Computed values

triclinic Pr17Dy6SbO36 (space group P1) by r2SCAN meta-GGA => V/N 17.0 A^3/atom
tetragonal MgIn2GeN4 (space group I-42m) by r2SCAN meta-GGA => V/N 13.6 A^3/atom
tetragonal Ag16PbMg7O32 (space group I-4), without spin polarization by r2SCAN meta-GGA => V/N 11.6 A^3/atom
hexagonal Zr2TcAl3 (space group P63/mmc) by r2SCAN meta-GGA => V/N 17.4 A^3/atom
monoclinic Cd31MoO16Te16 (space group C2) by r2SCAN meta-GGA => V/N 23.8 A^3/atom
hexagonal ZrNi3Ga2 (space group P63/mmc) by r2SCAN meta-GGA => V/N 13.6 A^3/atom
K2AgVS4 (space group Fddd) by r²SCAN+rVV10 => V/N 25.3 A^3/atom; vs experiment: volume 26.18 Å³/atom (diffraction)
hexagonal La3Pd2Cu3 (space group P-62m) by r²SCAN+rVV10 => V/N 21.5 A^3/atom